We ran mBJ on Li2TaNbO6 (R-3) and found that its computed E_g^dir is 3.859 eV.
When Pb2O3 (P21/c) is calculated with DFT-PBEsol, the computed E_g^dir is 1.065 eV.
We ran HSE06@PBE on InAl2P3 (Cmc21) (-1.5% biaxial strain in the (001) plane) and found that its computed E_g^dir is 2.895 eV.
We ran revPBE on InO3Sc (R3c, #161) and found that its computed E_g^dir is 2.779 eV.
When LaLuSe3 (P21/m, #11) is calculated with DFT-PBE, the computed E_g^dir is 1.462 eV.
When Ba2Hf3O9Sr (Pmm2, #25) is calculated with DFT (r2SCAN) (remark: doubtful), the computed E_g^dir is 4.405 eV.
When ilmenite O3SnZn is calculated with RPBE, the computed E_g^dir is 1.808 eV. Experiment gives it an optical gap of 3.7 eV (at an unstated temperature, by optical absorption).
When Cd3Hg3Mg2Se8 (P222, #16) is calculated with GLLB-SC, the computed E_g^dir is 1.244 eV.
We ran r2SCANh on Cl4IRb5 (P4/mmm, #123) (at p = 1.5 GPa) and found that its computed E_g^dir is 5.313 eV.
When SnGeSeTe (Pmc21) (+2% biaxial strain in the (100) plane, other dimensions held) is calculated with HSE03, the computed E_g^dir is 1.032 eV.
When AsNY2 (P3m1, #156) is calculated with DFT-PBE, the computed E_g^dir is 1.389 eV.
We ran HSE06@PBE on SnGe2SeTe2 (P3m1) (+5.4% shear strain between [0001] and [1-100]) and found that its computed E_g^dir is 0.426 eV.
We ran HSEsol on a sheet of HfPtSe4 and found that its computed E_g^dir is 1.563 eV.
When a sheet of WSSe is calculated with DFT-PBEsol, the computed E_g^dir is 1.831 eV.
When C6Si5Sn (P3m1, #156) (+1.5% biaxial (10-10) strain at constant perpendicular cell length) is calculated with DFT (r2SCAN), the computed E_g^dir is 2.700 eV.
We ran hybrid DFT (HSE06) on N6Sc5Y (P-3m1, #164) and found that its computed E_g^dir is 1.878 eV.